compound  symmetry  case  functional  result  experiment
Co7Ni8Ga  No. 139  (110) face  DFT (r2SCAN)  surface energy 2.38 J m⁻²  -
HfTaAl6  No. 107  -  DFT (r2SCAN)  atomic volume 16.2 Å3/atom  -
Pd2GaVO4  No. 166  -  r2SCAN, from the optical spectrum  intraband plasma energy ħω_p 3.26 eV  -
Mg2P2Se6  P-31c  -  HSE06+D3  atomic volume 22.5 Å3/atom  Mg2P2Se6 (R-3): volume 23.91 Å³/atom (diffraction)
Ba3Lu2In2O9  R3  temperature: 300  Boltzmann equation in the hybrid HSE06  orientationally averaged κ_ph at T = 300 K from the BTE with HSE06 force constants 1.85 W/(m·K); smallest principal value of the HSE06 BTE lattice thermal conductivity tensor at 300 K 1.66 W/(m·K); κ_L,max/κ_L,min at 300 K (HSE06, BTE) 1.18; HSE06 average phonon linewidth-to-frequency ratio at 300 K 5.4 %; fraction of the lattice thermal conductivity due to wave-like tunneling at 300 K with the HSE06 hybrid functional 28 %  -
CaCu4Au  P-6m2  (10-11) surface  DFT (r2SCAN)  surface energy 1.26 J m⁻²  -
La3Bi2ThHO3  No. 25  -  hybrid DFT (HSE06)  calculated smallest direct gap 0.20 eV; volumetric mass density 8.53 g/cm3; E_hull (compound itself excluded from the hull) 39 meV per atom  -
Tl2Ca2O5  Cmcm  (132) surface  DFT (r2SCAN)  surface energy 0.82 J m⁻²  -
WMoS4  No. 187  temperature: 300  r2SCAN+rVV10  r2SCAN Boltzmann-transport lattice thermal conductivity κ_l along the best-conducting direction at 300 K 138.96 W/(m·K); average lattice thermal conductivity κ_L at 300 K without isotope scattering (Boltzmann transport equation, r2SCAN) 115.92 W/(m·K); 4-phonon to total scattering rate ratio for heat-carrying modes (phonon BTE, r2SCAN, 300 K) 4.0 %; cutoff MFP giving half of the total lattice thermal conductivity at 300 K by the BTE with the r2SCAN meta-GGA 260.8 nm; r2SCAN phonon thermal conductivity in the a direction at 300 K from Boltzmann transport theory 138.96 W/(m·K); κ_L along b at 300 K (r2SCAN, phonon BTE) 138.96 W/(m·K)  -
BaWO3F2  Pm  -  DFT (r2SCAN)  total magnetic moment per atom 0.00 μB per atom  -
NaLiV2Mo2O12  No. 8  -  r2SCAN+rVV10  total magnetic moment per atom 0.00 μB per atom  -
Na2SrO  P4/nmm  no spin  DFT (r2SCAN)  volumetric mass density 2.36 g/cm3; cohesive energy E_c 3.13 eV atom⁻¹; total density of states (TDOS) at E_F 0.25 per eV per atom  -